Calculated properties

TiTaSiGe (Pmmn) was studied in GGA-PBE, where its V/N equals 15.9 Å3/atom.

Substitutional Ta on the Zr site in Zr₂TiSnN₄Cl₄ (Fmm2) (1 of 6 replaced) was studied in r²SCAN+D3(BJ) (remark: doubtful: it includes the strain energy of another functional's geometry), where its substitution energy equals 1.61 eV.

Within GGA-PBE, a two-dimensional structure of ordered Mo₀.₂₅W₀.₇₅STe (remark: doubtful) is found to have an IP of 5.75 eV.

A two-dimensional structure of VOCl (Pmmn) (1 ML) was studied in r²SCAN+D3(BJ), where its CBM depth below vacuum equals 5.54 eV.

Cs2TiBrI4Cl (Cm) was studied in DFT-LDA, where its hole conductivity effective mass (directional harmonic mean) equals 0.516 mₑ and its ΔE_mix vs. I4mm Cs₂TiBrI₅ and I4mm Cs₂TiBrCl₅ equals 10.21 meV per atom.

Within DFT-LDA, the (10-10) surface of ZrN (P63/mmc) (11.0 Å film) is found to have a mean density of states in a window of roughly ±0.2 eV centred on E_F of 0.373 states/eV per atom.

A two-dimensional structure of ordered In₀.₇₅Ga₀.₂₅Te (Pm) (1 ML) was studied in PBEsol+D3(BJ), where its m_e* equals 0.16 mₑ.

Within DFT-LDA, PbCdSeTe (R3m) is found to have an a of 4.243 Å, a c of 20.67 Å, a density of 8.134 g/cm^3, a nearest-neighbor distance averaged over all atoms of 2.919 Å and a minimum atomic pair distance r_min of 2.834 Å.

Within GGA-PBE, a neutral H interstitial defect in fluorite ZrO₂ (periodic cell with 24 atoms) is found to have a total spin magnetic moment of the cell of 1 μB.

Within GGA-PBEsol, a neutral vacancy on the Se sublattice (site 3 of 4) in TaW₃Se₈ (Pmm2) (24-atom supercell, referenced to the pure elements) (remark: doubtful: it includes the strain energy of another functional's geometry) is found to have an E_f of 2.62 eV.

LiNbO3-type LiTaO₃ was studied in GGA-PBEsol, where its computed largest gap near E_F equals 3.750 eV and its computed E_LUMO − E_HOMO equals 3.750 eV. Experiment gives LiTaO3 (R3c) a band gap of 4.7 eV.

Within GGA-PBEsol, a neutral vacancy on the N sublattice in WN (P-3m1) (periodic cell with 36 atoms) is found to have a mean density of states in a window of roughly ±0.4 eV centred on E_F of 0.394 states/eV per atom.

A (100)-oriented surface of In₃PAsSb (Imm2) (slab thickness = 8.7 Å) was studied in HSE06 hybrid DFT, where its CBM depth below vacuum equals 3.80 eV.

Within DFT-LDA, substitutional Mg on the Cu site in CaCuP (P6₃/mmc) (1 of 8 replaced) (remark: doubtful) is found to have a mean density of states in a window of roughly ±0.4 eV centred on E_F of 0.222 states/eV per atom.

Substitutional Au on the Ni site (next to 4 Fe, 4 Ni and 4 Pt) in MnFe₂Pt₄Ni₅ (P4mm) (with 20% gold) was studied in GGA-PBEsol, where its a equals 3.798 Å, its c equals 10.82 Å, its average distance from the dopant site to its 12 nearest neighbors equals 2.676 Å and its atomic volume change ΔΩ/Ω_0 equals 4.390 %.

Within MACE-MPA-0 (machine-learned potential), MgLa2TiO6 (P21/c) is found to have a ΔH_f of -3.43 eV atom⁻¹.

Within HSE06@PBE, a (100)-oriented surface of ordered Na₀.₅Li₀.₅AlSe₂ (C222₁) (slab thickness = 9.1 Å) is found to have a computed minimum direct energy gap of 2.119 eV.

A neutral Se vacancy in WSe2 (P63/mmc) (under -3% of biaxial strain in the (0001) plane, 24-atom cell) was studied in GGA-PBE, where its computed largest gap near E_F equals 0.628 eV and its computed E_LUMO − E_HOMO equals 0.628 eV. In the lab, undoped WSe2 (2H, P63/mmc) shows a band gap of 1.2 eV.

Within PBEsol0, a neutral vacancy on the O sublattice (site 1 of 4) in Mg₄CdCuO₆ (P2/m) (periodic cell with 24 atoms) (remark: doubtful: the moment doesn't fit the electron count, so bands are partly filled on this k-mesh) is found to have a computed largest gap near E_F of 1.847 eV, a computed E_LUMO − E_HOMO of 0.000 eV, a total spin magnetic moment of the cell of 1.494 μB and a largest local magnetic moment (spin contribution) of 0.699 μB.

A (110)-oriented surface of Cd₂V₂O₇ (C2/m) (slab thickness = 5.5 Å) was studied in PBE0, where its CBM depth below vacuum equals 3.86 eV.

ordered InAl₀.₅Ga₀.₅O₃ (R3) was studied in GGA-PBEsol, where its Hill shear modulus equals 82.68 GPa, its aggregate Young's modulus Y (VRH) equals 217.3 GPa, its highest Gamma-point phonon wavenumber of the calculated cell equals 645.6 cm-1, its ΔE_mix vs. R32 InGaO₃ and R32 InAlO₃ equals -1.159 meV per atom, its VRH Poisson's ratio equals 0.314 and its longitudinal sound velocity v_l (polycrystalline) equals 6.883 km s⁻¹.

Within GGA-PBEsol, a two-dimensional structure of Bi₃SbTe₆ is found to have a CBM depth below vacuum of 4.39 eV.

Within r²SCAN+D3(BJ), a two-dimensional structure of BiSbTe₃ (R-3m) (1 ML) (remark: doubtful) is found to have an IP of 5.28 eV.

Within DFT-LDA, a sheet of TiSnS3Se (Pm) (2 layers) is found to have a mean density of states in a window of roughly ±0.2 eV centred on E_F of 0.218 states/eV per atom.

Within GGA-PBE, a two-dimensional structure of SnPtS₄ is found to have an IP of 6.05 eV.

Within WC, a (111)-oriented surface of fluorite-type CoSi₂ (Fm-3m) (slab thickness = 15.3 Å) is found to have a computed band-gap energy of 0.00 eV.

ordered Ta₀.₅Nb₀.₅C (R-3m) was studied in MACE-MPA-0 (machine-learned potential), where its ΔH_f equals -0.59 eV atom⁻¹.

A (001)-oriented surface of pyrite IrS₂ (slab thickness = 8.5 Å) was studied in GGA-PBEsol, where its mean density of states in a window of roughly ±0.2 eV centred on E_F equals 0.456 states/eV per atom.

Fe substituting for Mo (next to 4 S and 2 Se) in Mo2S3Se (P-1) (1 in 8) was studied in PET-OMat-S+D3(BJ) (machine-learned potential), where its substitution energy equals 2.21 eV.

A (11-20)-oriented surface of In₃NAs₂ (P3m1) (slab thickness = 6.0 Å) was studied in r²SCAN+D3(BJ), where its IP equals 5.08 eV.

Substitutional P on the Se site in WTiSe₂Te₂ (P-6m2) (with 25% phosphorus) was studied in rev-vdW-DF2, where its a equals 3.447 Å, its c equals 13.39 Å, its average distance from the dopant site to its 3 nearest neighbors equals 2.434 Å and its atomic volume change ΔΩ/Ω_0 equals -1.914 %.

Within GGA-PBE, a (110)-oriented surface of B2 LuAu (slab thickness = 20.0 Å) is found to have a γ_surf of 1.04 J/m².